DFT-PBE predicts that Na3BiSe3 (P213) has a calculated lowest direct band-gap energy E_dir of 1.928 eV.
GW (G₀W₀@PBE) predicts that cubic Li3Bi (Fm-3m) (-2.25% uniaxial strain along [111], other dimensions held) has a calculated lowest direct band-gap energy E_dir of 1.902 eV.
HSE06@PBE gives Zn2Te3O8 (C2/c) a calculated lowest direct band-gap energy E_dir of 4.828 eV.
DFT-HSE06 predicts that SnWO5 (Pmc21) has a calculated lowest direct band-gap energy E_dir of 3.117 eV.
DFT-PBE predicts that YScInN3 (Cmmm) has a calculated lowest direct band-gap energy E_dir of 0.591 eV.
vdW-DF2 predicts that TiSSe (P3m1) (on the lattice of SnSSe) has a calculated lowest direct band-gap energy E_dir of 0.171 eV.
HSEsol gives SnSi3 (P-4m2) a calculated lowest direct band-gap energy E_dir of 1.025 eV.
DFT-r2SCAN predicts that LuScTa2O8 (P2) (uniaxial [001] strain of -1%) has a calculated lowest direct band-gap energy E_dir of 4.727 eV.
GLLB-SC gives hexagonal K3Sb (at a pressure of 4 GPa) a calculated lowest direct band-gap energy E_dir of 2.802 eV. As measured, K3Sb (α, P63/mmc) at ambient pressure has a band gap of 1.1 eV.
DFT (LDA) predicts that YAl2GaO6 (R3) has a calculated lowest direct band-gap energy E_dir of 4.139 eV.
DFT-r2SCAN gives Zn6GaAl3O12 (Cm) (uniaxial [001] strain of +2%) a calculated lowest direct band-gap energy E_dir of 1.951 eV.
HSE06+D3(BJ) predicts that BeTe (F-43m) has a calculated lowest direct band-gap energy E_dir of 4.474 eV. Measurements on it find a smallest direct gap of 4.1 eV (zinc blende, 300 K, optical reflection).
PBE0 gives Cu2GaAlO4 (P-3m1) a calculated lowest direct band-gap energy E_dir of 4.692 eV.
GLLB-SC gives cubic PbTiO3 (Pm-3m) a calculated lowest direct band-gap energy E_dir of 3.053 eV.
HSE06@PBE predicts that thortveitite-type Mg2As2O7 (C2/m) (+1% uniaxial strain along [100]) has a calculated lowest direct band-gap energy E_dir of 4.918 eV.
PBE0 gives Te2Ta2Se9 (Fdd2) a calculated lowest direct band-gap energy E_dir of 1.665 eV.
B3LYP predicts that CsSnIBr2 perovskite (P4/mmm) (uniaxial [110] strain of -1%) has a calculated lowest direct band-gap energy E_dir of 1.480 eV. In experiments on unstrained CsSnIBr2 (alloy, Pm-3m), the band gap is 1.65 eV (optical absorption onset).
GW (G₀W₀@PBE) predicts that Li2RhInO4 (P-3m1) has a calculated lowest direct band-gap energy E_dir of 1.229 eV.
PBE+D3 gives SrO (P63/mmc) (input structure in space group P63/mmc) a calculated lowest direct band-gap energy E_dir of 2.636 eV. Experimentally, SrO (NaCl type, Fm-3m) has a smallest direct gap of 5.79 eV (single crystal, 2 K, direct gap at X point).
HSEsol predicts that MgSn2ZnO4 (P4/nmm) (at a pressure of 1 GPa) has a calculated lowest direct band-gap energy E_dir of 2.118 eV.
HSE06@PBE predicts that Ga3Al2BN6 (Cm) has a calculated lowest direct band-gap energy E_dir of 4.384 eV.
WC gives Ba2ZrSnO6 (P4/mmm) (+0.5% uniaxial strain along [100]) a calculated lowest direct band-gap energy E_dir of 2.176 eV. As measured, unstrained BaZr0.5Sn0.5O3 (alloy, Pm-3m) has a band gap of 4.2 eV (UV-vis diffuse reflectance at room temperature).
DFT-r2SCAN predicts that rock-salt NaF (Fm-3m) has a calculated lowest direct band-gap energy E_dir of 7.366 eV. Experimentally, it has a band gap of 11.5 eV (approximate value).
DFT-PBEsol gives Al2PSb (R3m) (at a pressure of 8 GPa) (remark: doubtful: the gap is so narrow that the bands may be crossed or inverted) a calculated lowest direct band-gap energy E_dir of 0.636 eV.